DFT results

When CaBaGe2O6 (Fm-3m) is calculated with DFT (PBEsol), the V/N is 11.2 Å3/atom.
When CdZr3Rh2 (Fmmm) is calculated with mBEEF, the V/N is 21.2 Å3/atom.
We ran optB88-vdW on Al5In (P4/mmm) and found that its V/N is 18.6 Å3/atom.
When In4P2AsSb (P3m1) is calculated with PET-OMat-S (machine-learned potential), the V/N is 29.7 Å3/atom.
When Pd2Ta (Cmcm) is calculated with DFT (PBEsol), the V/N is 15.5 Å3/atom. In the lab, Pd2Ta (Immm) shows a volume of 15.36 Å³/atom (diffraction).
When BiTi2 (I4/mmm) (under biaxial strain of +3% in the (100) plane) is calculated with PET-OMat-S (machine-learned potential), the V/N is 21.0 Å3/atom.
When AgAlSe2 (R-3m) is calculated with DFT (PBEsol), the V/N is 22.8 Å3/atom. When AgAlSe2 (I-42d) is measured, the volume is 23.83 Å³/atom (diffraction).
When InNi2Y (R-3m) is calculated with DFT (PBEsol), the V/N is 17.3 Å3/atom.